Calculated properties

Formula	Symmetry	Case	Method	Volume per atom [Å³/atom]	lab value
Y2S	P4/nmm	-	LAK	26.6	-
rhombohedral CsRb₂Au₃As₂ (cesium rubidium gold arsenide)	R3̄m	-	r2SCAN	31.1	-
monoclinic VMoGe₄ (vanadium molybdenum germanide)	C2/m	-	HSE06	14.6	-
orthorhombic ZrPb₂ intermetallic	Cmcm	-	LDA	24.3	-
cubic W₃Ir intermetallic	Pm3̄n	-	r2SCAN	15.6	-
monoclinic Sr₂TaNbF₁₄ (strontium tantalum niobium fluoride)	Pm	under biaxial strain of -0.75% in the (001) plane	PET-OMAD-S+D3(BJ) (machine-learned potential)	12.7	-
tetragonal YInAl₂N₄ (yttrium indium aluminum nitride)	I4̄	under biaxial strain of +3% in the (001) plane	r2SCAN	13.3	-
wurtzite BeSe	P63mc	-	PET-OMat-S (machine-learned potential)	17.4	-
tetragonal PdB (palladium boride)	P4/nmm	-	r2SCAN	11.1	-
trigonal Ru₂AlSi₂ (ruthenium aluminum silicide)	P3̄m1	-	r²SCAN+rVV10	14.2	-
B2 AuMg	-	under biaxial strain of +2.25% in the (001) plane	r²SCAN+SOC	17.5	unstrained AuMg (Pm-3m): volume 17.31 Å³/atom (diffraction)
tetragonal CeCoGe₃ (cerium cobalt germanide)	I4mm	+0.5% axial strain in the [100] direction	PBEsol	17.5	unstrained CeCoGe3 (I4mm): volume 18.34 Å³/atom (diffraction)
α-titanium nitride bromide	-	-	LDA	17.3	volume 18.26 Å³/atom (diffraction)
YScO4	Cm	-1% biaxial strain in the (010) plane	MACE-MPA-0 (machine-learned potential)	12.0	-
monoclinic SnPbGe₃Si₃	Pm	under biaxial strain of -1% in the (001) plane	HSE06	24.5	-
triclinic Cd₅STeSe₃	P1	-	Stillinger-Weber (force field)	28.3	-
MnIrPtAu	Pmmm	-	r2SCAN	15.2	-
orthorhombic W₂Ta intermetallic	Cmmm	-	HSEsol	16.1	-
orthorhombic Cs₂PdO₂ (cesium palladium oxide)	Cmc2₁	-	MACE-MPA-0 (machine-learned potential)	22.2	-
orthorhombic GaAl₃N₄ (gallium aluminum nitride)	Pmn2₁	-	r²SCAN+D3(BJ)-ATM	10.6	-
orthorhombic HfZrPd₂ intermetallic	Pmmm	-	LDA	17.4	-
trigonal TaTi₂S₅Se	P3m1	-	r²SCAN+D3(BJ)	19.7	-
orthorhombic InAl₃PAs₃	Pmm2	-2% axial strain in the [010] direction	optB88-vdW	23.9	-
rhombohedral Sb	R-3m	-1% biaxial strain in the (11-20) plane	PBEsol+SOC	29.5	unstrained Sb (R-3m): volume 29.99 Å³/atom (78 K, diffraction)
tetragonal MgHgGe₂As₄	I4̄	+2.4% axial strain in the [001] direction	vdW-DF2	28.9	-
tetragonal Hf₂Si₂TeSe	P4mm	-	PBEsol	19.3	-
orthorhombic TiIr intermetallic	Cmmm	-	vdW-DF-C09	14.6	TiIr (P4/mmm): volume 15.21 Å³/atom (diffraction)
rhombohedral BaZn₃Si (barium zinc silicide)	R3m	-	HSE06	23.7	-
orthorhombic Cu₂SiSe₃	Imm2	-	PET-OMat-S (machine-learned potential)	21.3	-
Ga3Te2	C2/m	-	HSE06	25.1	-
tetragonal Hg₄S₃Se	I4/mmm	-	vdW-DF-C09	20.7	-
monoclinic sodium metaborate	C2/c	-	rVV10	10.8	NaBO2 (R-3c): volume 11.08 Å³/atom (diffraction)